DFT results

monoclinic NaLiSrBr₄ (No. 8) (under an applied pressure of 2 GPa) was studied in PBEsol (remark: without LO-TO splitting), where its top zone-centre optical mode equals 266 cm^-1.

Within PBEsol, LiLa$_2$FeO$_6$ (R$\bar{3}$, no. 148) (remark: not the ground state; without LO-TO splitting) is found to have a top zone-centre optical mode of 695 cm^-1.

Zr$_3$Co$_4$Ge$_4$ (Immm, no. 71) (-0.8% biaxial strain parallel to (001)) was studied in PET-OMat-S (machine-learned potential) (remark: without LO-TO splitting), where its top zone-centre optical mode equals 304 cm^-1.

Within rev-vdW-DF2, SiC (silicon carbide) (Cmmm, no. 65) (at 6 GPa) (remark: doubtful: the k-mesh, or the interpolation on it, may be too coarse; without LO-TO splitting) is found to have a top zone-centre optical mode of 1439 cm^-1. Experiment gives SiC (3C (zinc blende), F-43m) at ambient pressure a highest zone-centre phonon of 797.5 cm⁻¹ (292 K, FTIR reflectance).

MgCdZn$_2$Se$_2$S$_2$ (C2, no. 5) (-1.5% biaxial strain parallel to (001)) was studied in MACE-MPA-0 (machine-learned potential) (remark: without LO-TO splitting), where its top zone-centre optical mode equals 328 cm^-1.

Within r2SCAN, Sc$_3$Se$_2$P$_2$ (C2/m, no. 12) (remark: without LO-TO splitting) is found to have a top zone-centre optical mode of 320 cm^-1.

Within PBEsol, ordered Sn$_{0.125}$Si$_{0.875}$C (R3m, no. 160) (remark: without LO-TO splitting) is found to have a top zone-centre optical mode of 939 cm^-1.

HfTi2S2Se4 (P3m1) (on the lattice of HfSn2S2Se4) was studied in r2SCAN+rVV10 (remark: without LO-TO splitting), where its top zone-centre optical mode equals 303 cm^-1.